Computed values

Q: What does DFT-r2SCAN give for CaAg₂Zn₉ (C2/m)?
A: The lattice constant a is 8.925 Å, the lattice constant b is 5.153 Å and the lattice constant c is 8.785 Å.

Q: What does DFT-r2SCAN give for ordered Mg₀.₅Zn₀.₅S (P3m1)?
A: The lattice constant a is 3.907 Å and the lattice constant c is 6.378 Å.

Q: What does DFT-r2SCAN give for Al_Pt in CoPtNi₂ (P4mm) (1 in 8)?
A: The lattice constant a is 2.588 Å, the lattice constant c is 7.089 Å, the mean distance from the doped site to its 12 nearest neighbours is 2.600 Å and the change in volume per atom is -0.844 %.

Q: What does DFT-r2SCAN give for TiPd2Zn3 (P4mm)?
A: The lattice constant a is 3.181 Å and the lattice constant c is 8.605 Å.

Q: What does DFT-PBEsol give for La substituting for U in UAu2Al2 (Cmme) (1 in 6) (remark: not the ground state)?
A: The lattice constant a is 6.043 Å, the lattice constant b is 6.138 Å, the lattice constant c is 10.40 Å, the mean distance from the doped site to its 16 nearest neighbours is 3.351 Å and the change in volume per atom is 1.089 %.

Task: estimate the DFT-r2SCAN result for Ru3Pt2 (I4/mmm).
Answer: lattice constant a 2.707 Å and lattice constant c 19.47 Å

Task: estimate the DFT-r2SCAN result for Ag substituting for Mg in MgIrZn2 (I-4m2) (1 in 9).
Answer: lattice constant a 3.767 Å, lattice constant c 8.151 Å, mean distance from the doped site to its 12 nearest neighbours 2.748 Å and change in volume per atom 0.202 %

Q: What does DFT-r2SCAN give for As_Sb in CdSb₂O₆ (P-31m) (1 in 6)?
A: The lattice constant a is 5.196 Å, the lattice constant c is 4.849 Å, the mean distance from the doped site to its 6 nearest neighbours is 1.854 Å and the change in volume per atom is -2.265 %.

Task: estimate the DFT-r2SCAN result for Co₂BiO₆ (P-31m).
Answer: lattice constant a 4.865 Å, lattice constant c 4.609 Å, density 7.433 g/cm³, mean distance to the nearest neighbour 1.884 Å and shortest distance between two atoms 1.841 Å

Q: What does DFT-r2SCAN give for HP2-SiS2 (P21/c)?
A: The lattice constant a is 7.388 Å, the lattice constant b is 7.524 Å, the lattice constant c is 15.08 Å and the β of the conventional cell is 101.9 °.

Task: estimate the DFT-r2SCAN result for S substituting for Te in PtTe2 (P-3m1) (1 in 18).
Answer: lattice constant a 4.018 Å, lattice constant c 5.571 Å, mean distance from the doped site to its 3 nearest neighbours 2.497 Å and change in volume per atom -0.808 %

Task: estimate the DFT-r2SCAN result for Mg₃WO₆ (R-3).
Answer: lattice constant a 8.620 Å and lattice constant c 10.15 Å

Task: estimate the DFT-r2SCAN result for Ge_Ga in L12 Fe₃Ga (1 in 8).
Answer: lattice constant a 3.640 Å, mean distance from the doped site to its 12 nearest neighbours 2.575 Å and change in volume per atom -0.090 %

Task: estimate the DFT-HSE06 result for hexagonal Ga₂S₃.
Answer: lattice constant a 6.522 Å and lattice constant c 18.16 Å
In experiments on it, a = 6.385, c = 18.04 Å (diffraction structure determination).

Task: estimate the DFT-r2SCAN result for N_S (site 2 of 2) in Pb₇S₃Se₄ (C2/m) (1 in 9).
Answer: lattice constant a 7.444 Å, lattice constant b 4.253 Å, lattice constant c 24.76 Å, mean distance from the doped site to its 6 nearest neighbours 2.767 Å and change in volume per atom -1.357 %

Task: estimate the DFT-r2SCAN result for Ge_In (site 2 of 2) in IrIn₈O₈ (I4/mmm) (1 in 16).
Answer: lattice constant a 7.191 Å, lattice constant c 10.25 Å, mean distance from the doped site to its 4 nearest neighbours 2.025 Å and change in volume per atom -1.865 %

Q: What does DFT-PBEsol give for Li_Cu in UCuAs₂ (P4/nmm) (1 in 8)?
A: The lattice constant a is 3.893 Å, the lattice constant c is 9.428 Å, the mean distance from the doped site to its 8 nearest neighbours is 2.628 Å and the change in volume per atom is 0.392 %.

Task: estimate the DFT-HSE06 result for PbCd4Te5 (Imm2).
Answer: lattice constant a 4.674 Å, lattice constant b 24.16 Å, lattice constant c 6.668 Å, density 5.711 g/cm³, mean distance to the nearest neighbour 2.870 Å and shortest distance between two atoms 2.836 Å

Q: What does DFT-r2SCAN give for VTaC2 (P4mm)?
A: The lattice constant a is 3.064 Å and the lattice constant c is 13.02 Å.

Task: estimate the DFT-r2SCAN result for BaCuBi (I41md).
Answer: lattice constant a 4.766 Å, lattice constant c 16.25 Å, density 7.375 g/cm³, mean distance to the nearest neighbour 3.009 Å and shortest distance between two atoms 2.725 Å

Q: What does DFT-PBEsol give for Ag₂VPO₆ (C2/m)?
A: The lattice constant a is 12.57 Å, the lattice constant b is 6.242 Å and the lattice constant c is 6.235 Å.
In experiments on it, a = 12.431, b = 6.298, c = 6.3 Å (single crystal, single-crystal X-ray diffraction, on the paper's own axes).

Q: What does DFT-r2SCAN give for Ti_Nb in NbVGe₂Sb₂ (P4mm) (1 in 4)?
A: The lattice constant a is 3.679 Å, the lattice constant c is 8.059 Å, the mean distance from the doped site to its 9 nearest neighbours is 2.814 Å and the change in volume per atom is -0.223 %.

Task: estimate the r2SCAN+D3(BJ) result for ordered SnS₁.₅Se₀.₅ (P3m1).
Answer: lattice constant a 3.700 Å and lattice constant c 24.09 Å

Task: estimate the DFT-r2SCAN result for Ge_Sb (site 4 of 5) in Ga₆PSb₅ (P3m1) (1 in 15).
Answer: lattice constant a 4.216 Å, lattice constant c 21.02 Å, mean distance from the doped site to its 4 nearest neighbours 2.451 Å and change in volume per atom -1.428 %